Calculated properties

Crystal  Space group  Case  Method  Remark  Result  measured
magnesium copper oxide (MgCuO2)  P-6m2  -  WC  doubtful  net magnetic moment μ 0.1 μ_B/atom  -
gallium aluminum phosphide (Ga2AlP3)  Imm2  -  PBEsol  -  reciprocal of the direction-averaged inverse hole effective mass 0.253 m₀  -
cobalt aluminum silicide (Co3Al3Si4)  Im-3m  -  PBE  -  lattice constant a 8.102 Å  -
tantalum arsenide (TaAs)  I4_1md  -2.25% biaxial strain in the (001) plane  LDA  -  mean in-plane stress (negative in compression) -8.260 GPa  -
MgEr  Pm-3m  -  PBEsol+U  -  electronic density of states near the Fermi level (within about 0.2 eV) 1.301 states/eV per atom; average Fermi velocity 2.770 10⁵ m/s; electron spin polarization in an energy window around EF -14.58 %; largest local magnetic moment (spin contribution) 3.006 Bohr magnetons  -
NbGe  Fm-3m  -  optB86b-vdW  -  cell volume per atom 18 Å³ per atom  -
MnFe2PdNi2  Cm  -  PBEsol  -  net magnetic moment μ 1.7 μ_B/atom  -
In2AlAs3  Pm  +2.4% uniaxial strain along [100]  r2SCAN  -  calculated VBM–CBM gap 0.6 eV  -
B8N7P  Cm  +1.6% uniaxial strain along [100], other dimensions held  PET-MAD-S 1.6 (machine-learned potential)  -  E(ε) − E(0) 4.060 meV/atom; uniaxial stress (tension positive) 12.20 GPa  -
AsSbCl3I3  P3  -  MACE-MPA-0+D3(BJ) (machine-learned potential)  -  incompressibility 6 GPa  -
Cd3Zn3S5Se  Cm  +1% biaxial strain in the (001) plane, other dimensions held  PBE  -  calculated VBM–CBM gap 1.3 eV  -
sodium scandium tin oxide (NaScSn2O6)  C2/m  -  MACE-MPA-0 (machine-learned potential)  without LO-TO splitting  highest-frequency Γ mode without LO–TO splitting 709 1/cm  -
intermetallic InAlBi2  R-3m  -  LDA  without LO-TO splitting  highest-frequency Γ mode without LO–TO splitting 189 1/cm  -
magnesium scandium oxide (MgSc2O4)  I4/mmm  -  LAK  -  reciprocal of the direction-averaged inverse hole effective mass 1.090 m₀  -
K2Ag2SeTe  P4mm  +2% biaxial strain in the (001) plane, other dimensions held  PET-OMat-S (machine-learned potential)  -  lowest q = 0 optical phonon frequency ν_opt (minus sign if imaginary) 13.63 1/cm  -
intermetallic NiFe2  C2/m  -  PET-OMat-S (machine-learned potential)  doubtful: it relaxed to a cell whose proportions differ from the given one's by over 8%  incompressibility 160 GPa  NiFe2 (alloy, Fm-3m): bulk modulus = 101.6 GPa (298 K, adiabatic)